Ca3Sc2HfO9 (#164) by DFT (r2SCAN) => density of states within about 0.4 eV of the Fermi energy 0.706 states/eV per atom
Ni2Au3CuSn6 (#163), at 8 GPa by PET-MAD-S 1.6 (machine-learned potential) => atomic volume 19 A^3/atom
Hf4TaN4 (I4/m) by DFT (PBEsol) => softest optical mode frequency at q = 0 (negative if unstable) 129.4 cm-1
TiVNi8 (Pmmm) by DFT (r2SCAN) => atomic volume 11 A^3/atom
CuS (#194) by TM (remark: doubtful) => ΔE relative to C2/m 41.04 meV per atom
Mg4Co (#72) by HSE12 => density of states within about 0.2 eV of the Fermi energy 0.308 states/eV per atom, spin polarization ratio near the Fermi energy -9.80 %, largest single-site spin moment (m_max) 1.750 μ_B
IrC6N6H3 (#162) by PET-OMat-S (machine-learned potential) (remark: without LO-TO splitting) => highest Γ-point phonon frequency 2308 cm-1
Na3TeF (#221), +0.5% biaxial strain in the (001) plane by DFT (PBEsol) => ΔE vs. the undeformed cell 0.113 meV per atom, average in-plane normal stress (+ tensile, − compressive) 0.336 GPa
CoAl3 (P63/mmc), +2.25% uniaxial strain along [0001] by hybrid DFT (HSE06) => calculated electronic band gap 0.0 eV
Hg6S4SeTe (#156) by DFT (PBEsol) => heat of formation -0.2 eV/atom
Ga2Se2Te (#109), -0.5% biaxial strain in the (100) plane by MS-PBEl => directional harmonic mean hole mass ⟨1/mh*⟩⁻¹ 0.550 m0, ΔE vs. the undeformed cell 0.625 meV per atom, average in-plane normal stress (+ tensile, − compressive) -0.245 GPa
VW3Se6Te2 (P-6m2) by PBEsol+DMFT => calculated electronic band gap 0.0 eV
Pt3Al5 (#12) by DFT (PBEsol) => atomic volume 15 A^3/atom
Cr5NiTe8 (P2/m), -1.5% biaxial strain in the (001) plane, other dimensions held by MACE-MPA-0 (machine-learned potential) => ΔE vs. the undeformed cell 4.092 meV per atom, average in-plane normal stress (+ tensile, − compressive) -1.868 GPa
AgH4WNTe4 (I-4) by rev-vdW-DF2 => electron effective mass m* 2.72 m0
Ca2Ag7AuP4 (#6), +1.2% biaxial strain in the (001) plane by SevenNet-l3i5 (machine-learned potential) => ΔE vs. the undeformed cell 1.601 meV per atom, average in-plane normal stress (+ tensile, − compressive) 1.099 GPa
Ru3Ni (#44) by PBEsol+DMFT => maximum long-time d-shell magnetic moment in the paramagnetic phase 0.117 μ_B, maximum equal-time d-shell moment 1.582 μ_B, quasiparticle mass renormalisation 1.303
FeO (#194) by PBEsol+DMFT => maximum long-time d-shell magnetic moment in the paramagnetic phase 3.831 μ_B, maximum equal-time d-shell moment 3.853 μ_B
L12 TaCo3, +3% uniaxial strain along [111] by DFT (PBEsol) => atomic volume 12 A^3/atom; vs lab value: unstrained TaCo3 (Pm-3m): volume 12.36 Å³/atom (diffraction)
InGa4PSb4 (#82) by GW (G0W0@HSE06) => calculated electronic band gap 1.1 eV
TaPt5 (#12) by EAM (force field) => isotropic shear modulus μ (Hill approximation) 34.73 GPa, Young's modulus (Voigt–Reuss–Hill average) 99.14 GPa, Voigt-Reuss-Hill Poisson ratio ν_VRH 0.427, aggregate compressional wave velocity VP 3.645 km s⁻¹, vt (polycrystal) 1.299 km s⁻¹, Debye temperature from elastic constants 176.0 K
MgCd3Zn2Se6 (Cm), -1.5% biaxial strain in the (001) plane by DFT (PBEsol) => directional harmonic mean hole mass ⟨1/mh*⟩⁻¹ 0.252 m0, ΔE vs. the undeformed cell 2.836 meV per atom, average in-plane normal stress (+ tensile, − compressive) -1.092 GPa
ScPtAuCu (#47), +2.25% biaxial strain in the (001) plane by DFT (PBEsol) => atomic volume 16 A^3/atom
InAl5B2N8 (P3m1) by PET-OMat-S (machine-learned potential) (remark: without LO-TO splitting) => highest Γ-point phonon frequency 1174 cm-1